formula & symmetry & lab value & theory & lattice parameter along the a axis [Å] & cell length b [Å] & unit-cell edge length c [Å] \\
\hline
NaAlP$_2$S$_6$ & No. 43 & a = 8.04, b = 10.945, c = 20.88 Å (on the paper's own axes) & DFT-r2SCAN & 8.200 & 11.03 & 20.86 \\